Within B3LYP, orthorhombic perovskite NaOsO<sub>3</sub> is found to have a formation energy of -1.42 eV per atom.
BaCuB2O5 [C2] was studied in r2SCAN meta-GGA, where its formation energy equals -2.41 eV per atom.
hexagonal perovskite Ba<sub>5</sub>Nb<sub>4</sub>O<sub>15</sub> was studied in DFT (PBE), where its formation energy equals -2.93 eV per atom.
Within PBE0, EuPd<sub>2</sub>Si<sub>2</sub> [I4/mmm] is found to have a formation energy of -0.82 eV per atom.
Within PBE+D3, dolerophanite (copper(II) oxysulfate) is found to have a formation energy of -0.89 eV per atom. As measured, it has a formation enthalpy of -223.8 kcal/mol (single crystal, 298 K).
monoclinic CaSi<sub>2</sub>O<sub>5</sub> was studied in optB86b-vdW, where its formation energy equals -3.04 eV per atom. As measured, CaSi2O5 (P-1) has a formation enthalpy of -2483 kJ/mol (by high-temperature oxide melt calorimetry).
Within HSE06 hybrid DFT, alpha-stannous selenide is found to have a formation energy of -0.44 eV per atom. As measured, SnSe (Pnma) has a formation enthalpy of -88.7 kJ/mol.
Within vdW-DF2, vysotskite (palladium monosulfide) is found to have a formation energy of -0.39 eV per atom. Experimentally, PdS (P42/m) has a formation enthalpy of -75 kJ/mol (298 K, thermochemical tables).
Within DFT (PBEsol), YBCO-124 (Ba2YCu4O8) is found to have a formation energy of -1.75 eV per atom.
rutile-type nickelous fluoride was studied in revPBE, where its formation energy equals -1.63 eV per atom. In experiments on it, the formation enthalpy is -651.4 kJ/mol (298 K).
Within r2SCANh, CaCu5-type lanthanum pentanickel is found to have a formation energy of -0.23 eV per atom. Measurements on LaNi5 (P6/mmm) find a formation enthalpy of -158.9 kJ/mol (298 K).
Within optB86b-vdW, zinc-blende GaAs [F-43m] is found to have a formation energy of -0.33 eV per atom. Experiment gives it a formation enthalpy of -17 kcal/mol (298 K).
Within r2SCANh, Re2O7 [P212121] is found to have a formation energy of -1.58 eV per atom. Measurements on it find a formation enthalpy of -1248.5 kJ/mol (orthorhombic, 298 K).
Within HSEsol, rutile magnesium difluoride is found to have a formation energy of -3.72 eV per atom. Measurements on it find a formation enthalpy of -1123.4 kJ/mol (298 K).
BaSn<sub>5</sub> [P6/mmm] was studied in r2SCAN+rVV10, where its formation energy equals -0.33 eV per atom.
pyrite-type silicon diphosphide [Pa-3] was studied in HSEsol, where its formation energy equals -0.20 eV per atom.